DFT results

r2SCAN+rVV10 run on Cl6 Hf1 Na2 (R-3, rhombohedral) finished: heat of formation = -2.19 eV atom⁻¹; vs experimental value: Cl6 Hf1 Na2 (phase not stated): formation enthalpy = -1857 kJ/mol (298 K)
revTPSS run on YAl (Cmcm) finished: atomic volume = 24.3 A^3/atom
r2SCAN run on Cr5 Cs1 S8(001) surface (C2/m, monoclinic) finished: adsorption energy of CO calculated with the r²SCAN functional = -1.01 eV
a learned potential, harmonic, on a structure that the potential relaxed and DFT didn't run on Al4 Ba6 O15 Sc2 (Cc, monoclinic) finished: lowest Γ-point optical phonon frequency from a machine-learned potential (negative if imaginary) = 46 cm-1, MLIP highest zone-center phonon frequency without the non-analytical correction = 832 cm-1, MLIP-predicted frequency of the softest cell-doubling mode (negative for an unstable mode) = 39 cm-1, MLIP minimum phonon frequency ω_min (negative if imaginary, otherwise 0) = 0 cm-1, phonon ω_max (MLIP) = 857 cm-1, average vibrational frequency calculated with a machine-learned force field = 337 cm-1
r2SCAN+rVV10 run on Ca2 Pt2 Sn1 (C2/c, monoclinic), neutral Sn monovacancy (V_Sn), Sn-rich finished: defect formation energy = 2.63 eV
r2SCAN run on LiMg6Ga (Amm2) finished: shear modulus G = 23 GPa, tensile modulus = 57 GPa
r2SCAN+rVV10 run on BaHgS2 (Pmc21) finished: atomic volume = 27.8 A^3/atom; vs experimental value: volume = 27.86 Å³/atom (296 K, diffraction)
r2SCAN, against HSE06's band edges run on TiV2O7 (Pa-3), Ga on Ti's site finished: donor level below the CBM = 2.53 eV, acceptor ionization energy ΔEA from the valence band edge = 0.90 eV, min(ET − EV, EC − ET) for the deepest defect level = 0.90 eV, defect-related photoluminescence (PL) peak energy = 2.03 eV, classical capture barrier = 1.36 eV
r2SCAN run on Ag16 Cd8 Ir1 O32 Si7 (P1, triclinic) finished: heat of formation = -1.33 eV atom⁻¹
r2SCAN+rVV10, against HSE06's band edges run on O5 V2 (C2/m, monoclinic), Cr incorporated on the vanadium sublattice (Cr_V) finished: donor level below the CBM = 1.74 eV, acceptor ionization energy ΔEA from the valence band edge = 3.00 eV, min(ET − EV, EC − ET) for the deepest defect level = 1.40 eV, defect-related photoluminescence (PL) peak energy = 1.09 eV, classical capture barrier = 0.45 eV
r2SCAN run on Sc3AgN (Pm-3m), (210) surface finished: surface energy σ = 1.62 J m-2
r2SCAN run on Al2 Fe3 Ga1 (P6_3/mmc, hexagonal) finished: maximum magnetic moment on an individual atom = 2.39 μB, magnetization = 0.00 T, abs(P(EF)) = 0.00 %, energy of the lowest non-ferromagnetic order relative to the ferromagnetic state = -11 meV per magnetic atom
a hydrogen-like model (on r2SCAN+rVV10's band mass) run on In2SbAs (P-4m2), interstitial K (remark: a hydrogen-like estimate) finished: donor level below the CBM = 0.00 eV, min(ET − EV, EC − ET) for the deepest defect level = 0.00 eV
r2SCAN+U run on Fe1 Na1 O2 (Pna2_1, orthorhombic), interstitial O (O_i) finished: binding energy of a single interstitial O atom = -1.00 eV, ΔV on adding one O atom = 9.2 Å³, change in total cell magnetisation on addition of one oxygen atom = 0.00 μB, unsigned volume change induced by one extra oxygen atom = 9.23 Å³
HSE06 run on O7 Sn2 Sr3 (Cmcm, orthorhombic) finished: theoretical minimum direct energy gap = 4.26 eV, crystal density = 5.99 g/cc, energy relative to competing phases = 2 meV atom⁻¹
r2SCAN run on double perovskite La2NiPtO6 finished: crystal density = 8.38 g/cc, energy relative to competing phases = -18 meV atom⁻¹, cohesive energy Ec = 5.91 eV atom⁻¹
r2SCAN run on La2 Pd9 Ti1 (P4/mmm, tetragonal) finished: total magnetic moment per atom = 0.00 Bohr magnetons per atom
the study of doping limits (r2SCAN, against HSE06's band edges) run on Ruddlesden–Popper Ba3Sn2O7 finished: n-type dopability limit below the conduction-band minimum (CBM) = -0.65 eV, Fermi-level limit for hole doping, measured upward from the top of the valence band = 0.94 eV
a hydrogen-like model (on r2SCAN+rVV10's band mass) run on beta-As2Te3 (R-3m, rhombohedral), Zn at an interstitial site (Zn_i) (remark: a hydrogen-like estimate) finished: donor level below the CBM = 0.00 eV, min(ET − EV, EC − ET) for the deepest defect level = 0.00 eV
r2SCAN run on ordered Zr0.75Ti0.25As (P3m1, trigonal) finished: heat of formation = -1.26 eV atom⁻¹
r2SCAN run on H1 La1 Sn1 (Cmcm, orthorhombic) finished: theoretical band-gap energy = 0.00 eV
the study of a defect (r2SCAN, against HSE06's band edges) run on O3 Sc2 (R-3c, rhombohedral), Cd incorporated on the Sc sublattice (Cd_Sc) finished: defect formation energy E_f (EF at midgap, most favorable chemical potentials) = 0.30 eV
r2SCAN run on In1 La2 Tl1 (P4/mmm, tetragonal) finished: compression modulus = 52 GPa
r2SCAN+rVV10 run on K3 Na1 Se8 Sn3 (P4/nbm, tetragonal) finished: crystal density = 4.17 g/cc, energy relative to competing phases = -1 meV atom⁻¹, cohesive energy Ec = 3.32 eV atom⁻¹; vs experimental value: K3 Na1 Se8 Sn3 (tetragonal): density = 4.155 g/cm³ (X-ray density)